Computed values

| compound | space group | system | method | remark | result | lab value |
|---|---|---|---|---|---|---|
| HfMoCN | No. 156 | - | GGA-PBEsol | without LO-TO splitting | highest phonon wavenumber at q = 0 (without LO–TO splitting) 720 1/cm | - |
| Hf5C4N | No. 166 | - | GGA-PBEsol | - | density of states within about 0.2 eV of the Fermi energy 0.156 states/eV per atom | - |
| RuMn | Pm-3m | - | GGA-PBE | - | bulk elastic modulus 210 GPa | - |
| ordered InP0.5As0.5 | No. 115 | - | GGA-PBE | - | unit-cell edge length a 4.296 Å; unit-cell edge length c 6.072 Å; density ρ 4.971 g cm⁻³; mean nearest-neighbor separation 2.616 Å | - |
| Zr2Si3C3Sn2 | No. 160 | constrained to the Ti2Si3C3Sn2 lattice | LDA | - | density of states within about 0.2 eV of the Fermi energy 0.265 states/eV per atom | - |
| HfZr4VN6 (hafnium zirconium vanadium nitride) | No. 6 | - | GGA-PBEsol | - | density ρ 8.355 g cm⁻³; mean nearest-neighbor separation 2.208 Å; unit-cell edge length a 5.485 Å; unit-cell parameter b 3.175 Å; unit-cell edge length c 7.743 Å; angle β between the conventional lattice vectors a and c 90.11 ° | - |
| fcc Ca | - | - | GGA-PBE | - | atomic volume 42 Å3/atom | volume 43.34 Å³/atom (diffraction) |
| NbMo3S8 (niobium molybdenum sulfide) | No. 187 | biaxially strained by +1.5% in the (0001) plane | PBE+D3(BJ) | - | total energy per atom referenced to zero strain 5.961 meV/atom; average in-plane normal stress (+ tensile, − compressive) 3.814 GPa | - |
| AgAl | P-6m2 | +2.4% uniaxial strain along [0001] | LDA | - | mean Fermi velocity ⟨v_F⟩ 9.584 10⁵ m/s | - |
| W2SeTe3 | P-3m1 | - | r²SCAN | doubtful: it includes the strain energy of another functional's geometry | total energy with respect to the P3m1 configuration with 7% unlike-atom pairs 1.082 meV/atom | - |
| intermetallic FePtNi6 | No. 225 | - | GGA-PBEsol | - | total magnetic moment per atom 0.9 μ_B/atom | - |
| KBiHf2O6 (potassium bismuth hafnium oxide) | No. 121 | - | r²SCAN | - | electron effective mass 0.47 m₀ | - |
| Y3Sc2AlN6 | Cm | - | GGA-PBEsol | - | density ρ 5.250 g cm⁻³; mean nearest-neighbor separation 2.228 Å; unit-cell edge length a 16.83 Å; unit-cell parameter b 3.248 Å; unit-cell edge length c 5.719 Å; angle β between the conventional lattice vectors a and c 108.8 ° | - |
| SnSiN2O | No. 9 | - | MACE-MPA-0 (machine-learned potential) | without LO-TO splitting | highest phonon wavenumber at q = 0 (without LO–TO splitting) 903 1/cm | - |
| rock-salt KCl | Fm-3m | - | CHGNet 0.3.0+D3(BJ) (machine-learned potential) | - | atomic volume 31 Å3/atom | volume 31.15 Å³/atom (diffraction) |
| Ru2PtCoAl | I4mm | - | GGA-PBE | doubtful: it relaxed to a cell whose proportions differ from the given one's by over 8% | atomic volume 14 Å3/atom | - |
| Li2TaNbO6 (lithium tantalum niobium oxide) | No. 146 | - | GGA-PBE | - | calculated energy band gap 3.5 eV | - |
| InWO2 (indium tungsten oxide) | No. 166 | - | GGA-PBEsol | - | formation energy from the elements -1.2 eV atom⁻¹ | - |
| KScHf2O6 (potassium scandium hafnium oxide) | No. 123 | - | MACE-MPA-0+D3(BJ) (machine-learned potential) | - | atomic volume 13 Å3/atom | - |
| KLiTaNbO6 | No. 146 | - | PW91 | - | calculated energy band gap 2.5 eV | - |
| In2GaAlN4 (indium gallium aluminum nitride) | No. 156 | ordering with P3m1 symmetry, 10% of pairs unlike | GGA-PBE | doubtful: it includes the strain energy of another functional's geometry | formation energy from the elements -0.3 eV atom⁻¹ | - |
| 3R-MoS2 | - | - | GFN1-xTB (tight binding) | doubtful: it relaxed to a cell whose proportions differ from the given one's by over 8%; without LO-TO splitting | highest phonon wavenumber at q = 0 (without LO–TO splitting) 403 1/cm | MoS2 (P63/mmc): highest zone-centre phonon 470 cm⁻¹ (300 K, infrared reflectivity) |
| PbHg2ZnTe4 (lead mercury zinc telluride) | No. 25 | +1% (001) biaxial strain, out-of-plane dimension fixed | GGA-PBE | - | calculated min. direct gap 0.632 eV | - |
| ordered MoS1.5Se0.5 | - | two-dimensional (2D) nanosheet | HSEsol | - | calculated min. direct gap 2.224 eV | - |
| CaCu5-type SrCu5 | No. 191 | biaxially strained by +3% in the (0001) plane | r²SCAN | - | unit-cell edge length a 5.401 Å; unit-cell edge length c 3.866 Å; density ρ 6.891 g cm⁻³; mean nearest-neighbor separation 2.589 Å; smallest first-neighbour distance of copper 2.484 Å; maximum distance from Cu to its first-shell neighbors 2.701 Å | unstrained SrCu5 (P6/mmm): a = 5.261, c = 4.058 Å (diffraction) |
| BiSb5Se9 | - | two-dimensional (2D) nanosheet | PBE0@PBE | - | ionisation energy 6.1 eV | - |
| L12 Cu3Au | No. 221 | - | PET-OMAD-S (machine-learned potential) | - | lowest optical-branch frequency at the BZ center (negative for an imaginary mode) 116.3 1/cm | - |
| AlNbO4 | P21 | - | GGA-PBEsol | doubtful | hole conductivity effective mass (directional harmonic mean) 2.619 m₀ | - |
| trigonal Te | P3221 | -4.5% uniaxial strain along [1-100], other dimensions held | PBE+D3(BJ) | without LO-TO splitting | highest phonon wavenumber at q = 0 (without LO–TO splitting) 131 1/cm | unstrained Te (crystalline tellurium (helical chains), P3121): highest zone-centre phonon 144 cm⁻¹ (Raman spectroscopy) |
| layered perovskite Sr2MoO4 | I4/mmm | +2.25% shear strain between [001] and [100] | GGA-PBEsol | - | calculated energy band gap 0.0 eV | unstrained Sr2MoO4 (I4/mmm): band gap 0 eV (a metal, no gap) |
| Ba3SnTi2O9 (barium tin titanium oxide) | No. 123 | - | LAK | - | hole conductivity effective mass (directional harmonic mean) 1.248 m₀ | - |
| InS | P63/mmc | - | r²SCAN | - | density ρ 5.419 g cm⁻³; mean nearest-neighbor separation 2.832 Å; unit-cell edge length a 3.842 Å; unit-cell edge length c 7.042 Å; average distance from the S site to its 6 nearest neighbors 2.832 Å | InS (Pnnm): density 5.18 g/cm³ |